* trigonal Hg1 S3 Te1 Zn3 (space group P3m1): PET-MAD-S 1.6 (machine-learned potential) Hill-averaged shear modulus GH 23.50 GPa, modulus of elasticity (Hill average) 62.45 GPa, c11 90.01 GPa, c12 45.57 GPa, c13 39.98 GPa, c33 117.6 GPa
* rhombohedral Al1 As2 In3 Sb2 (space group R3m), (0001)-plane biaxial strain: +2.4%: r²SCAN lowest optical phonon frequency at Γ (imaginary shown as negative) 31.23 1/cm
* Mg4Rh3Cu (space group R-3m): PET-OMat-S (machine-learned potential) bulk modulus B 104 GPa
* tetragonal intermetallic CdIn₃Ga₈ (space group P4̄m2): PBEsol average DOS within approximately ±0.4 eV of the Fermi level 0.411 states/eV per atom, frequency of the highest optical mode at Γ in the computed cell 219.2 1/cm
* trigonal Al3 In3 N1 P5 (space group P3m1), ε_[11̄00] = +1.5%, uniaxial: r²SCAN ⟨ε⊥⟩ -0.397 %
* rhombohedral Ni2 O6 Sb1 Sc1 (space group R3), (112̄0)-plane biaxial strain: -0.5%: r²SCAN (remark: not the ground state; without LO-TO splitting) top zone-centre optical mode 709 1/cm [measured: unstrained Ni2 O6 Sb1 Sc1 (R3): highest zone-centre phonon = 723 cm⁻¹ (polycrystal, unpolarised Raman)]
* Ta4W3 (space group P6/mmm): SevenNet-l3i5 (machine-learned potential) formation energy per atom -0.03 eV per atom
* orthorhombic niobium hafnium tantalum carbide NbHfTaC₃ (space group Imm2): HSE06 computed E_gap 0.00 eV
* tetragonal Ag1 Be1 Ge1 Li1 S4 (space group I4̄): PET-MAD-S 1.6 (machine-learned potential) (remark: without LO-TO splitting) top zone-centre optical mode 571 1/cm
* monoclinic Al4 N1 P1 Sb2 (space group Pm), fixed Al₄NPAs₂ cell: HSE06 average DOS within approximately ±0.2 eV of the Fermi level 0.067 states/eV per atom
* orthorhombic tantalum molybdenum silicide TaMoSi (space group Fmmm): r²SCAN average DOS within approximately ±0.2 eV of the Fermi level 0.752 states/eV per atom, orientationally averaged unscreened plasma frequency 3.896 eV, orientation-averaged ρλ product 11.27 10⁻¹⁶ Ω m²
* rhombohedral As2 H3 K3 Na3 Sb1 (space group R3): SOGGA (remark: doubtful) average high-frequency dielectric constant 5.911, polarization-averaged long-wavelength refractive index 2.431